- tetragonal MgScS2I in I-4m2: PBEsol (remark: without LO-TO splitting) highest zone-center phonon frequency 377 cm-1
- tetragonal SnBr2 (tin dibromide) in P42/mnm: AM05 (remark: without LO-TO splitting) highest zone-center phonon frequency 144 cm-1
- hcp copper in P63/mmc: CHGNet 0.3.0 (machine-learned potential) (remark: without LO-TO splitting) highest zone-center phonon frequency 180 cm-1
- orthorhombic Al2GaBNSb3 in Amm2: SevenNet-0 (machine-learned potential) (remark: without LO-TO splitting) highest zone-center phonon frequency 598 cm-1
- BiInSe3, 2D sheet: PBEsol (remark: without LO-TO splitting) highest zone-center phonon frequency 196 cm-1
- tetragonal In2AsSb in P-4m2: RPBE+D3 (remark: without LO-TO splitting) highest zone-center phonon frequency 189 cm-1
- 2H-metallic silver: PET-MAD-S 1.6 (machine-learned potential) (remark: without LO-TO splitting) highest zone-center phonon frequency 161 cm-1
- tetragonal Y2Sc3N5 in I4/mmm: r²SCAN (remark: without LO-TO splitting) highest zone-center phonon frequency 653 cm-1
- cubic Ti4PdPt3Si4 in P-43m: PBEsol (remark: without LO-TO splitting) highest zone-center phonon frequency 366 cm-1
- NbS2 (niobium(IV) sulfide), 2D sheet: GFN1-xTB (tight binding) (remark: without LO-TO splitting) highest zone-center phonon frequency 348 cm-1
- orthorhombic Si2GeSn in Pmm2, biaxially strained by +1% in the (001) plane: GFN1-xTB (tight binding) (remark: without LO-TO splitting) highest zone-center phonon frequency 450 cm-1
- IrCu in Pm-3m: PBEsol (remark: without LO-TO splitting) highest zone-center phonon frequency 252 cm-1
- CuAu-ordered InGaSb2, +1.8% [110]/[001] shear strain: PBEsol (remark: without LO-TO splitting) highest zone-center phonon frequency 201 cm-1
- monoclinic HfGeTi2O8 in P2, in the unit cell of HfZrTi2O8: PBEsol (remark: without LO-TO splitting) highest zone-center phonon frequency 750 cm-1
- zinc-blende gallium monoarsenide, +2% [111] uniaxial strain: PBE (remark: without LO-TO splitting) highest zone-center phonon frequency 254 cm-1; vs experiment: unstrained GaAs (F-43m): highest zone-centre phonon = 269.1 cm⁻¹ (polycrystal, 295 K, micro-Raman)
- tetragonal MoMnNi2 in P4/mmm: PBE (remark: not the ground state; without LO-TO splitting) highest zone-center phonon frequency 254 cm-1